CrHfCN [P4/mmm], in the TiHfCN lattice / DFT-PBE / density of states within about 0.2 eV of the Fermi level 0.389 states/eV per atom / mean Fermi velocity 4.286 10⁵ m/s / spin polarisation near the Fermi level 45.68 % / largest spin moment on one atom 2.445 μB
CoZrP2 [P4/nmm] / DFT-r2SCAN / density of states within about 0.2 eV of the Fermi level 0.582 states/eV per atom
MoW2 [I4/mmm], in the NbW2 lattice / PBE+SOC / density of states within about 0.2 eV of the Fermi level 0.507 states/eV per atom / mean Fermi velocity 6.816 10⁵ m/s
VMoZn6 [P4/mmm], (100) biaxial strain, ε_∥ = +2.4%, ε_⊥ = 0 / vdW-DF / density of states within about 0.2 eV of the Fermi level 0.385 states/eV per atom / energy relative to the unstrained cell 12.67 meV/atom / mean in-plane stress, positive in tension 5.601 GPa
HfTe2 [P-3m1] / PBE+D3(BJ) / density of states within about 0.2 eV of the Fermi level 0.295 states/eV per atom / mean Fermi velocity 5.130 10⁵ m/s / Drude plasma energy (mean over directions) 2.889 eV / Drude plasma energy (along c) 1.889 eV / resistivity times mean free path, ρλ (mean over directions) 32.93 10⁻¹⁶ Ω m² / resistivity times mean free path, ρλ (in the basal plane) 25.58 10⁻¹⁶ Ω m²
NiH [Fm-3m] / DFT-PBEsol (remark: doubtful) / density of states within about 0.2 eV of the Fermi level 0.392 states/eV per atom
CuSiSb2 [P4/mmm] / DFT-PBE (remark: doubtful) / density of states within about 0.2 eV of the Fermi level 0.483 states/eV per atom / mean Fermi velocity 10.03 10⁵ m/s
Mo2GaC MAX phase [P63/mmc], (0001) biaxial strain, ε = +1.2% / DFT-PBEsol / density of states within about 0.2 eV of the Fermi level 0.573 states/eV per atom / mean in-plane stress, positive in tension 2.411 GPa
CaSi2 [P-3m1], in the BaSi2 lattice / DFT-PBEsol / density of states within about 0.2 eV of the Fermi level 0.212 states/eV per atom
Ti4WC5 [R-3m], (0001) biaxial strain, ε = +1.6% / DFT-PBE / density of states within about 0.2 eV of the Fermi level 0.273 states/eV per atom / energy relative to the unstrained cell 9.078 meV/atom / mean in-plane stress, positive in tension 8.762 GPa
ThCr2Si2 [I4/mmm], (001) biaxial strain, ε_∥ = +3%, ε_⊥ = 0 / DFT-PBEsol / density of states within about 0.2 eV of the Fermi level 0.656 states/eV per atom / largest spin moment on one atom 2.298 μB / energy relative to the unstrained cell 23.75 meV/atom / mean in-plane stress, positive in tension 7.533 GPa; vs observed: ThCr2Si2 (I4/mmm): ordered moment 1.2 μB (for Cr, give or take 0.15, at 1.5 K, by neutron diffraction, on a powder)
InVC2 [P3m1], -1% uniaxial deformation along [0001] / DFT-PBE (remark: doubtful) / density of states within about 0.2 eV of the Fermi level 0.306 states/eV per atom
YBi [Fm-3m], in the YSb lattice / DFT-PBE / density of states within about 0.2 eV of the Fermi level 0.150 states/eV per atom / mean Fermi velocity 7.513 10⁵ m/s
TaW2MoP4 [Cm] / DFT-PBE / density of states within about 0.2 eV of the Fermi level 0.429 states/eV per atom
Ge3C [P3m1], (0001) biaxial strain, ε = +0.8% / DFT-PBE / density of states within about 0.2 eV of the Fermi level 0.180 states/eV per atom / energy relative to the unstrained cell 1.130 meV/atom / mean in-plane stress, positive in tension 1.415 GPa
PtAu [R-3m], (0001) biaxial strain, ε = +0.8% / DFT-PBE / density of states within about 0.2 eV of the Fermi level 0.611 states/eV per atom / mean Fermi velocity 6.096 10⁵ m/s
ordered Hf0.5Ti0.5Si [Cmmm] / DFT-PBEsol / density of states within about 0.2 eV of the Fermi level 0.485 states/eV per atom
perovskite-type Sc3InB, external pressure of 3 GPa / DFT (LDA) / density of states within about 0.2 eV of the Fermi level 1.134 states/eV per atom
Ag2In [P63/mmc] / vdW-DF / density of states within about 0.2 eV of the Fermi level 0.269 states/eV per atom
CoAg [Cmmm] / DFT-PBEsol / density of states within about 0.2 eV of the Fermi level 0.990 states/eV per atom / spin polarisation near the Fermi level -69.56 % / largest spin moment on one atom 1.694 μB
NiAuSn8 [C222], (001) biaxial strain, ε = +2% / DFT-PBE / density of states within about 0.2 eV of the Fermi level 0.479 states/eV per atom / mean in-plane stress, positive in tension 1.739 GPa
3R-TaS2 / LDA (VWN) / density of states within about 0.2 eV of the Fermi level 0.746 states/eV per atom / mean Fermi velocity 2.775 10⁵ m/s
PtCo2Ni [P4/mmm] / SCAN / density of states within about 0.2 eV of the Fermi level 0.704 states/eV per atom / mean Fermi velocity 3.683 10⁵ m/s / spin polarisation near the Fermi level -59.53 % / largest spin moment on one atom 2.144 μB
ε-NbN [P63/mmc], P63/mmc starting geometry / DFT-r2SCAN / density of states within about 0.2 eV of the Fermi level 0.551 states/eV per atom